Compound & Symmetry & Case & Method & Remark & Result & measured \\
\hline
ZrSi$_{3}$C$_{2}$Ge$_{2}$ & #38 & at p = 10 GPa & DFT (PBEsol) & - & cell volume per atom 14.9 Å³/atom & - \\
Ga$_{5}$AlP$_{4}$As$_{2}$ & #156 & ε = +1.6% along [11$\bar{2}$0], all other strain components zero & WC & - & directional harmonic mean hole mass ⟨1/m$_{h}$*⟩⁻¹ 0.152 m0 & - \\
ordered Ge$_{1.5}$Si$_{1.5}$N$_{4}$ & #174 & under biaxial strain of -1.6% in the (0001) plane & DFT (PBEsol) & - & perpendicular strain ε$_{⊥}$ along the (0001) normal 0.735 % & - \\
Zn4Ga2O7 & P63/mmc & - & DFT (PBEsol) & - & elastic tensor component C$_{33}$ 279.5 GPa; elastic tensor component C$_{44}$ 45.07 GPa; Poisson's ratio (Voigt–Reuss–Hill average) 0.365; aggregate compressional wave velocity V$_{P}$ 6.276 km/s; polycrystalline shear wave velocity 2.894 km/s; Debye temperature from elastic constants 433.4 K & - \\
CrMoO$_{6}$ & #11 & - & rev-vdW-DF2 & - & ⟨d$_{NN}$⟩ (Cr site, 5-fold coordination) 1.803 Å & - \\
trigonal C1 Mo1 N3 Ta1 V2 & P3m1, No. 156 & - & PBE+rVV10L & - & density of states at the Fermi level 0.278 states/eV per atom & - \\
B4 Mn1 Mo1 & Pmmm & - & DFT (PBE) & - & density of states within about 0.4 eV of the Fermi energy 0.443 states/eV per atom; maximum local spin moment 2.225 Bohr magnetons & - \\
AuCu & #187 & - & PET-OMAD-S (machine-learned potential) & - & cell volume per atom 14.5 Å³/atom & AuCu (P4/mmm): volume = 14.39 Å³/atom (diffraction) \\
Co & Fm-3m & - & DFT (r2SCAN) & - & magnetization M 1.80 μ_B/atom & saturation moment per atom = 1.7 μB (fcc, bulk phase value) \\
Cs & Im-3m & - & DFT (PBEsol) & - & theoretical density 2.042 g/cc; mean nearest-neighbor separation 5.197 Å; cell parameter a 6.001 Å; ⟨d$_{NN}$⟩ (Cs site, 8-fold coordination) 5.197 Å & density = 1.873 g/cm³ (bcc, 293.2 K), a = 6.05 Å (bcc, equilibrium value at absolute zero) \\
TaCo$_{2}$ & #227 & - & DFT (r2SCAN) & - & density of states within about 0.2 eV of the Fermi energy 0.866 states/eV per atom; spin polarization near the Fermi level 11.76 %; maximum local spin moment 1.422 Bohr magnetons & - \\
Mg2Co3Pt3C2 & P-4m2 & - & SCAN & doubtful: it includes the strain energy of another functional's geometry & formation energy from the elements -0.15 eV per atom & - \\
ZrRuSi & #189 & - & MACE-MPA-0 (machine-learned potential) & - & formation energy from the elements -0.95 eV per atom & - \\
ordered Cd$_{0.375}$Zn$_{0.625}$S & #156 & - & DFT (PBEsol) & - & electron effective mass 0.15 m0 & - \\
KMgAs & #129 & - & DFT (r2SCAN) & without LO-TO splitting & highest-frequency Γ mode without LO–TO splitting 302 cm^-1 & - \\
FeAlO$_{3}$ & #155 & at p = 6 GPa & DFT (PBEsol) & - & cell volume per atom 8.9 Å³/atom & FeAlO3 (Pna21) at ambient pressure: volume = 9.85 Å³/atom (298 K, diffraction) \\